{"compound": "wurtzite manganese(II) oxide", "space_group": "P63mc", "system": "ferromagnetic configuration", "method": "DFT-PBE", "net magnetic moment [μB per atom]": 2.50}
{"compound": "monoclinic Br2CuFV", "space_group": "P2/m", "method": "HSEsol", "net magnetic moment [μB per atom]": 0.60}
{"compound": "rhombohedral Co3Fe3Si2", "space_group": "R3m", "system": "under biaxial strain of +1% in the (0001) plane", "experiment": "unstrained Fe1.5Co1.5Si (alloy, Fm-3m): saturation moment per atom 1.405 μB (1.8 K, SQUID magnetometry)", "method": "DFT (LDA)", "net magnetic moment [μB per atom]": 1.22}
{"compound": "FePt3", "space_group": "P4/mmm", "system": "+0.75% biaxial strain in the (001) plane", "experiment": "unstrained FePt3 (disordered fcc, Fm-3m): saturation moment per atom 1 μB (disordered by cold working, low temperature)", "method": "DFT-PBEsol", "net magnetic moment [μB per atom]": 0.00}
{"compound": "tetragonal AuFeH6K2", "space_group": "P4/mmm", "method": "AM05", "net magnetic moment [μB per atom]": 0.18}
{"compound": "tetragonal Cl4CuK2", "space_group": "P4/mmm", "method": "r2SCAN+rVV10", "remark": "not the ground state", "net magnetic moment [μB per atom]": 0.14}
{"compound": "rhombohedral Co3Pd", "space_group": "R-3m", "system": "under biaxial strain of -0.75% in the (0001) plane", "method": "WC", "net magnetic moment [μB per atom]": 1.35}
{"compound": "spinel mercury chromium sulfide", "experiment": "saturation moment per atom 0.764 μB (spinel)", "method": "DFT-PBEsol", "net magnetic moment [μB per atom]": 0.85}
{"compound": "rhombohedral Ni3Sb", "space_group": "R-3m", "method": "DFT-PBEsol", "net magnetic moment [μB per atom]": 0.20}
{"compound": "orthorhombic Co2Fe2Mn", "space_group": "Fmmm", "system": "under biaxial strain of +1.5% in the (001) plane", "method": "DFT-PBE", "net magnetic moment [μB per atom]": 2.11}
{"compound": "tetragonal CdCu2O6Pb3", "space_group": "P4mm", "method": "DFT-r2SCAN", "net magnetic moment [μB per atom]": 0.03}
{"compound": "tetragonal Co3Fe2Ni3", "space_group": "P4mm", "method": "DFT-PBE", "net magnetic moment [μB per atom]": 1.49}
{"compound": "Hf2CoNi3Si4", "space_group": "C222", "system": "+0.75% biaxial strain in the (001) plane", "method": "DFT-PBE", "net magnetic moment [μB per atom]": 0.09}
{"compound": "CoZn2V2O8", "space_group": "C2/c", "method": "DFT-r2SCAN", "net magnetic moment [μB per atom]": 0.23}
{"compound": "hexagonal Fe6LiP4", "space_group": "P-6m2", "method": "DFT (LDA)", "remark": "doubtful: it relaxed to a cell whose proportions differ from the given one's by over 8%", "net magnetic moment [μB per atom]": 0.00}
{"compound": "hexagonal Al3IrMn3Sn", "space_group": "P-6m2", "system": "under biaxial strain of -0.8% in the (0001) plane", "method": "DFT (LDA)", "net magnetic moment [μB per atom]": 0.64}
{"compound": "Na5NiO4", "space_group": "Pmn21", "method": "DFT-r2SCAN", "net magnetic moment [μB per atom]": 0.00}
{"compound": "orthorhombic Mn2S4Sn", "space_group": "Cmmm", "system": "under biaxial strain of -2.4% in the (001) plane", "method": "DFT-r2SCAN", "net magnetic moment [μB per atom]": 0.00}
{"compound": "monoclinic CoLi2MnO4", "space_group": "P2/c", "method": "DFT-r2SCAN", "net magnetic moment [μB per atom]": 0.00}
{"compound": "ClFe2P", "system": "sheet, uniaxial ε = -0.5% along the shortest lattice translation", "method": "LDA (VWN)", "remark": "doubtful: the cells may differ in a second way, such as a distortion that only some of them made, so their differences needn't come from the stated change", "net magnetic moment [μB per atom]": 1.03}
{"compound": "CrPt2CoO4", "space_group": "C2/m", "method": "DFT-PBEsol", "remark": "doubtful", "net magnetic moment [μB per atom]": 0.37}
{"compound": "tetragonal Al2NiTi", "space_group": "I4/mmm", "system": "+4.5% [001] uniaxial strain", "method": "BLYP", "net magnetic moment [μB per atom]": 0.31}
{"compound": "tetragonal GdLaO6V2", "space_group": "P4/mmm", "method": "vdW-DF-cx+U", "remark": "not the ground state; doubtful", "net magnetic moment [μB per atom]": 0.93}
{"compound": "hexagonal chromium monotelluride", "experiment": "saturation moment per atom 1.2 μB (extrapolated to 0 K)", "method": "DFT-r2SCAN", "remark": "not the ground state", "net magnetic moment [μB per atom]": 0.00}